CaLaBi6 (space group No. 123), neutral bismuth monovacancy (V_Bi) (next to 8 Bi, 2 Ca and 2 La), 32-atom cell, μi = μi(pure element) | r2SCAN+D3(BJ) (remark: doubtful) | formation energy 0.37 eV
Mg2SnGe2O8 (space group C2/m) | HSE | V/N 10.9 Å³ per atom
MgZnGa6 (space group No. 123), gallium-site tin (Sn_Ga) (next to 8 Ga, 2 Mg and 2 Zn), substitution level 1/24 | HISS | DOS within ~0.4 eV of EF 0.300 states/eV per atom
In3Ga5P5As3 (space group No. 25), neutral indium monovacancy (V_In) (next to 2 As and 2 P), 32-atom supercell | r²SCAN | computed maximum bandgap in the neighbourhood of the Fermi energy 0.235 eV | computed occupied-unoccupied gap 0.000 eV
Pd8InSn2(001) (space group No. 71), slab thickness = 18.2 Å | HSEsol (remark: doubtful: it includes the strain energy of another functional's geometry) | surface formation energy 1.56 J m⁻²
Fe4Co4PtNi (space group Amm2), (010) surface, 7.2 Å film | r²SCAN | work function φ 4.57 eV
HfGeSe(100) (space group No. 129), slab thickness = 3.7 Å | GGA-PBEsol | surface formation energy 0.96 J m⁻²
Pb6SnSe7 (space group No. 12), neutral lead-on-selenium antisite (Pb_Se) (site 2 of 4), 42-atom cell, μi = μi(pure element) | r2SCAN+rVV10 | formation energy 3.04 eV
BPSe4 (space group No. 82), neutral phosphorus self-interstitial (P_i), 30-atom supercell | r²SCAN (remark: doubtful: the run may have ended in a false, metastable or unconverged electronic or spin state) | net spin magnetization integrated over the cell 0.334 Bohr magnetons | largest on-site spin moment 0.059 Bohr magnetons
YbRu2Si2(100) (space group No. 139), slab thickness = 4.1 Å | r²SCAN | work function φ 4.20 eV
CaScHf2N4 (space group No. 74) | HSE12s | DOS within ~0.4 eV of EF 0.145 states/eV per atom
CaOBr, Cl substituting for Br in a sheet, 1 in 8 | r²SCAN (remark: doubtful) | CBM depth below vacuum 4.32 eV
CaY2Cu6(10-10) (space group No. 191), slab thickness = 6.3 Å | HSE (remark: doubtful: it includes the strain energy of another functional's geometry) | surface formation energy 1.22 J m⁻²
NaAuI4O12 (space group No. 1), iodine-site germanium (Ge_I) (site 2 of 4), substitution level 1/8 | HSE | computed maximum bandgap in the neighbourhood of the Fermi energy 1.725 eV | computed occupied-unoccupied gap 1.725 eV | net spin magnetization integrated over the cell 1 Bohr magnetons | largest on-site spin moment 0.293 Bohr magnetons; vs experiment: undoped NaAuI4O12 (P1): band gap 2.6 eV
GaAlSb2(110) (space group No. 122), slab thickness = 13.0 Å | LDA | VBM depth below vacuum 4.81 eV
Ti2Nb2Mo2CoCu (space group No. 115) | MACE-MPA-0 (machine-learned potential) | enthalpy of mixing ΔH_mix from the F-43m end members TiNbMoCo and TiNbMoCu 9.024 meV per atom
Pt3GaO8 (space group No. 166) | GAM | DOS within ~0.4 eV of EF 0.615 states/eV per atom
FeRh2Ge, slab cut parallel to the (100) plane, film thickness ~8 Å, plane indexed on the ordered lattice | HSE12 | net magnetic moment μ 1.12 μB/atom
Bi3SbP4S4 (space group P1) | vdW-DF-cx | me* 0.24 m0
Pt10CdSbSi2 (space group No. 139) | HSE | incompressibility 220 GPa
Ti3Ta2Ru4Co(110) (space group No. 99), slab thickness = 8.6 Å | HSE (remark: doubtful: it includes the strain energy of another functional's geometry) | surface formation energy 2.33 J m⁻²
In2Al3P3Sb2 (space group R3m), Cd substituting for In (next to 1 P and 3 Sb), 1 in 8 | SevenNet-l3i5 (machine-learned potential) | substitution energy E_sub -0.25 eV
Sr3CoPtO6 (space group R-3c) | HSE | computed occupied-unoccupied gap 3.740 eV | largest on-site spin moment 2.696 Bohr magnetons
Mn4AlSnC2 (space group P-6m2), (11-20) surface, 4.4 Å film | HISS (remark: not the ground state) | net magnetic moment μ 1.54 μB/atom
CoPt (space group No. 141) | MS-PBEl | computed bandgap energy 0.00 eV; vs experiment: CoPt (phase not stated): band gap 0 eV (metallic, no gap)
W3Mo2Ni (space group Amm2), (110) surface, 7.8 Å film | HSE | work function φ 4.25 eV
ZnInGa (space group No. 129) | r2SCAN+D3(BJ)-ATM | V/N 19.3 Å³ per atom
Hg2Zn3Se2Te3 (space group No. 160) | r2SCAN+SOC (remark: doubtful: the gap is so narrow that the bands may be crossed or inverted) | computed Eg (direct) 0.083 eV
Co5InAl4 (space group No. 123) | rVV10 | DOS within ~0.2 eV of EF 0.440 states/eV per atom
CuInSn (space group No. 166), neutral interstitial hydrogen atom (H_i), 24-atom cell, μi = μi(pure element) | PET-OMat-S (machine-learned potential) | formation energy 0.74 eV
Ru2PtCuAl2 (space group No. 65), neutral ruthenium-on-copper antisite (Ru_Cu), 24-atom supercell | rev-vdW-DF2 | DOS within ~0.4 eV of EF 0.754 states/eV per atom
W2Al3Ge (space group No. 38) | PET-OMAD-S (machine-learned potential) | maximum zone-centre phonon frequency ω_max of the modelled cell 347.7 cm-1